Simulation summary

We ran SevenNet-0 (machine-learned potential) on IrNiCuAl3 [Cmcm] and found that its cell volume per atom is 14 Å³ per atom.

When PtSi5C5Sn [P3m1] (+1.6% uniaxial strain along [1-100]) is calculated with PET-OMat-S (machine-learned potential), the cell volume per atom is 13 Å³ per atom.

When EuY₂Pt₃Ge₃ [#44] is calculated with PBE+U, the cell volume per atom is 20 Å³ per atom.

In experiments on Cu2O (Pn-3m), the volume is 12.97 Å³/atom (diffraction). When cuprite Cu₂O is calculated with r2SCAN meta-GGA, the cell volume per atom is 13 Å³ per atom.

We ran r2SCAN meta-GGA on Cd₂HgSSe₂ [#119] and found that its cell volume per atom is 28 Å³ per atom.

We ran GFN1-xTB (tight binding) on AlB₅N₆ [#8] (biaxially strained by +2.4% in the (001) plane) and found that its cell volume per atom is 7 Å³ per atom.

We ran PET-OMat-S (machine-learned potential) on La2CoHfO6 [P4/mmm] and found that its cell volume per atom is 13 Å³ per atom.

Experimentally, unstrained TiO2 (Pbca) has a volume of 10.72 Å³/atom (diffraction). We ran GFN1-xTB (tight binding) on brookite TiO₂ [#61] (+1.5% uniaxial strain parallel to [010]) and found that its cell volume per atom is 10 Å³ per atom.

When Ba₂TiNbS₆ [#164] is calculated with CHGNet 0.3.0 (machine-learned potential), the cell volume per atom is 24 Å³ per atom.

When GaAl2N3 [Cm] is calculated with PET-MAD-S 1.6 (machine-learned potential), the cell volume per atom is 11 Å³ per atom.

When ordered PbS₀.₇₅Se₀.₁₂₅Te₀.₁₂₅ [#166] is calculated with PET-OMAD-S (machine-learned potential), the cell volume per atom is 27 Å³ per atom.

As measured, unstrained RbMnSb (P4/nmm) has a volume of 31.60 Å³/atom (diffraction). We ran DFT (PBEsol) on RbMnSb [#129] (biaxially strained by -1.5% in the (001) plane) and found that its cell volume per atom is 29 Å³ per atom.